## Na3Mn2BiO6 (space group C2)
WC results
max. atomic spin moment ms: 3.465 Bohr magnetons

## Ba2LaRuO6 (space group R-3)
MGGAC results
max. atomic spin moment ms: 2.240 Bohr magnetons
measured: Ba2LaRuO6 (P-1): ordered moment 1.96 μB (powder, for Ru, neutron diffraction)

## RuI3 (space group P-31m)
DFT-HSE06 results
max. atomic spin moment ms: 0.880 Bohr magnetons

## TiBrI2 (space group Ama2), +3% uniaxial strain along [010]
HSE06+D3(BJ) results
max. atomic spin moment ms: 0.930 Bohr magnetons